Simulation summary

compound & space group & case & measured & functional & remark & result \\
\hline
LaMg4Ge3 & P4/mmm & - & - & DFT-PBEsol & - & DOS near E$_F$ (about ±0.2 eV) 0.333 states/eV per atom; VRH shear modulus G 31.76 GPa; VRH-averaged elastic modulus E 80.95 GPa; elastic modulus C$_{11}$ 117.9 GPa; elastic modulus C$_{12}$ 23.06 GPa; elastic modulus C$_{13}$ 40.44 GPa \\
tetragonal GeO & P4/nmm & - & - & rVV10 & doubtful & average volume per atom 15.0 Å³ per atom \\
KAg4NBr2 & R-3m & - & - & DFT-HSE06 & doubtful: it includes the strain energy of another functional's geometry & E$_{form}$ -0.04 eV/atom \\
ordered BeHg$_{0.5}$Zn$_{0.5}$Se$_{2}$ & P3m1 & - & - & DFT-HSE06 & - & computed band gap E$_g$ 1.47 eV \\
tetragonal YLuPBiO$_8$ & I$\bar{4}$m2 & - & - & DFT-r2SCAN & - & E$_{form}$ -2.61 eV/atom \\
orthorhombic TeO$_2$ & P2$_1$2$_1$2$_1$ & - & TeO2 (tetragonal, P41212): Debye temperature 250.5 K (293 K, from elastic constants, Hill average of measured single-crystal constants) & DFT-r2SCAN & - & Θ$_D$ (elastic) 298.8 K \\
cubic ScLiC & F$\bar{4}$3m & - & - & TASK & - & direction-averaged hole mass m$_h$ (harmonic mean) 1.058 m0 \\
Ruddlesden-Popper Sr2TiO4 & I4/mmm & +0.5% biaxial strain in the (110) plane & Sr2TiO4 (I4/mmm): thermal conductivity 2.9 W/(m K) (film, 200 nm, along c, 295 K, time-domain thermoreflectance) & DFT-PBEsol & - & frequency of the lowest Γ-point optical mode (negative values denote imaginary frequencies) 109.3 cm^-1; orientation-averaged phonon thermal conductivity at room temperature 5.199 W m⁻¹ K⁻¹; lattice thermal conductivity perpendicular to the c axis at room temperature 5.689 W m⁻¹ K⁻¹; lattice thermal conductivity parallel to c (300 K) 4.218 W m⁻¹ K⁻¹; mean κ$_{lat}$ of the monoisotopic crystal at room temperature 5.215 W m⁻¹ K⁻¹ \\